At the PBEsol+DMFT level, the (100) surface of BaFe2Se4 (I4/m) (7.7 Å film) shows a largest local d moment surviving at long times in the paramagnet of 2.433 Bohr magnetons and a maximum short-time (τ = 0) d-shell moment of 2.735 Bohr magnetons. At the DFT (r2SCAN) level, the FrZnI₃ (010) surface (Cmc2₁) (22.1 Å thick) shows an ionisation energy of 6.18 eV. According to v2-sregTM, Au2Cu (I4/mmm) has an average DOS within approximately ±0.2 eV of the Fermi level of 0.269 states/eV per atom and a mean magnitude of the group velocity on the Fermi surface of 10.61 10⁵ m/s. At the r2SCAN+SOC level, the (010) surface of Th2Al2C3 (Pnnm) (5.8 Å film) shows a calculated min. direct gap of 0.515 eV. At the hybrid DFT (HSE06) level, the ordered Rb₀.₅K₂.₅P (112̄0) surface (P3m1) (8.5 Å thick) shows an ionisation energy of 2.25 eV. At the hybrid DFT (HSE06) level, a neutral Ag vacancy (VAg) (site 1 of 2) in Ag₂SnSbTe₄ (P2/m) (calculated in a cell of 32 atoms) shows an average DOS within approximately ±0.4 eV of the Fermi level of 0.259 states/eV per atom. At the DD-r2SCANH level, Hf substituting for Cu in CuCNS (P63mc) (1 in 8) (remark: doubtful) shows a calculated maximum gap around the Fermi energy of 1.897 eV. In experiments on undoped CuCNS (P63mc), the band gap is 3.6 eV. According to DFT (LDA), neutral Al on the Sb site (AlSb) in ordered AlP₀.₂₅As₀.₂₅Sb₀.₅ (Amm2) (calculated in a cell of 48 atoms) has a calculated HOMO-LUMO energy gap ΔEHL of 0.000 eV. At the DFT (r2SCAN) level, the MgSc₂Ge₂ (100) surface (P4/mbm) (13.9 Å thick) shows an average nearest-neighbor distance of 2.656 Å, a film thickness t from the outermost nuclear positions of 12.58 Å and a shortest interatomic distance d_min of 2.485 Å. According to DFT (PBEsol), neutral vanadium on the Hf site (site 2 of 2) in Hf₄VC₅ (R3̄m) (30-atom cell, chemical potentials of the pure elements) has an energy of formation of 1.59 eV. According to B1WC, ordered Ga₀.₇₅Al₀.₂₅Se (P6₃mc) has a calculated maximum gap around the Fermi energy of 1.885 eV and a calculated HOMO-LUMO energy gap ΔEHL of 1.885 eV. At the hybrid DFT (HSE06) level, Mg₁₉Sn₂In₃ (P1) (dopant pair: middle) shows an average DOS within approximately ±0.4 eV of the Fermi level of 0.384 states/eV per atom. At the DFT (r2SCAN) level, Zn substituting for Al (site 1 of 5) in WMoAl10 (P312) (1 in 30) shows an average DOS within approximately ±0.4 eV of the Fermi level of 0.187 states/eV per atom. According to DFT (PBEsol), SrYSe₂F (P4/nmm) has a bulk elastic modulus of 58 GPa. At the DFT (r2SCAN) level, a (0001) thin film of Au₃Sb₂ (~8 Å thick, outermost Au replaced by Cu) shows a workfunction of 3.85 eV. According to r2SCAN+D3(BJ), a neutral S vacancy (Vac_{S}) (next to 2 Ti and 1 V) in V₂TiMoS₈ (Pmm2) (calculated in a cell of 24 atoms) has an average DOS within approximately ±0.4 eV of the Fermi level of 0.371 states/eV per atom, a degree of spin polarisation around EF of -4.88 %, a net magnetic moment of the simulation cell (spin only) of 3.094 Bohr magnetons and a largest atomic spin magnetic moment of 0.949 Bohr magnetons. According to MACE-MPA-0 (machine-learned potential), BaCa₂MgSn₂O₈ (P3̄) has an enthalpy of formation of -2.39 eV atom⁻¹. At the OFR2 level, ordered W₃Se₁.₅S₀.₅ (Amm2) shows an average DOS within approximately ±0.4 eV of the Fermi level of 0.794 states/eV per atom. According to LAK, Ba2TlPCl2 (P-6m2) has a calculated energy gap of 0.73 eV. At the DFT (r2SCAN) level, a neutral Te vacancy (VTe) (site 3 of 4) in a sheet of ReTe₂ (rhenium ditelluride) (calculated in a cell of 36 atoms) shows an ionisation energy of 4.60 eV. At the DFT (LDA) level, an atomically thin sheet of Zr₂VSe₆ shows a workfunction of 5.80 eV. At the revTPSS level, W₂Ir₅Pt (Amm2) shows an average DOS within approximately ±0.4 eV of the Fermi level of 0.676 states/eV per atom. According to hybrid DFT (HSE06), Co4InSn4Pb3 (Amm2) (remark: doubtful: it includes the strain energy of another functional's geometry) has an alloy formation enthalpy from the P4/mbm parent compounds CoInSn and CoSnPb of -2.064 meV/atom. According to hybrid DFT (HSE06), the Pb₃Sn₂S₂Se₃ (112̄0) surface (R3m) (4.2 Å thick) has an average nearest-neighbor distance of 2.706 Å, a film thickness t from the outermost nuclear positions of 2.208 Å and a shortest interatomic distance d_min of 2.622 Å. According to HSEsol, a neutral vanadium vacancy (Vac_{V}) in VGe₂ (vanadium digermanide) (I4/mmm) (calculated in a cell of 27 atoms) has an average DOS within approximately ±0.4 eV of the Fermi level of 0.453 states/eV per atom. According to hybrid DFT (HSE06), a (100) film of SrIrNiSb2 (about 11 Å thick (on the ordered crystal's own axes), with Ru for the outermost Ir) has a calculated energy gap of 0.00 eV. At the DFT (PBEsol) level, neutral Kr at an interstitial site (Krᵢ) in Sn₂GeTe₄ (P1̄) (35-atom cell, chemical potentials of the pure elements) shows an energy of formation of 2.24 eV. At the r2SCAN+D3(BJ)-ATM level, Cs₄O₅At (I4) shows an average DOS within approximately ±0.4 eV of the Fermi level of 0.274 states/eV per atom. At the LAK level, the (100) surface of PbSn4SeTe4 (I4/mmm) (8.8 Å film) shows an ionisation energy of 4.43 eV. At the DFT (r2SCAN) level, In₂Ga₄As₃Sb₃ (P31m) shows an enthalpy of formation of -0.31 eV atom⁻¹. At the DFT (LDA) level, ordered MoSTe₀.₅Se₀.₅ (Imm2) shows an average DOS within approximately ±0.4 eV of the Fermi level of 0.592 states/eV per atom. According to hybrid DFT (HSE06), the La₆PtZn₅ (010) surface (Cmmm) (7.8 Å thick) has a calculated energy gap of 0.00 eV.